DFT results

At the SevenNet-0 (machine-learned potential) level, intermetallic Ni3Sn4 [#166] shows a heat of formation of -0.2 eV atom⁻¹. In the lab, Ni3Sn4 (C2/m) shows a formation enthalpy of -168 kJ/mol (solution calorimetry in liquid tin).

At the vdW-DF-C09 level, cesium technetium fluoride (CsTcF6) [#166] (remark: doubtful: the average over energy may be far from the value at the Fermi level itself, and can even change the other way) shows an electronic density of states near the Fermi level (within about 0.4 eV) of 1.041 states/eV per atom.

According to DFT-PBEsol, a neutral molybdenum-on-selenium antisite (Mo(Se)) (next to 2 Mo and 1 Pt) in a sheet of platinum vanadium molybdenum selenide (PtVMoSe6) (27-atom cell) (remark: doubtful) has an electron work function of 5.2 eV.

According to MACE-MPA-0 (machine-learned potential), a neutral Fe vacancy (site 1 of 5) in MnFe8Pt2Pd [Pm] (24-atom cell, from the pure elements) (remark: not the ground state) has an E_f of 1.4 eV.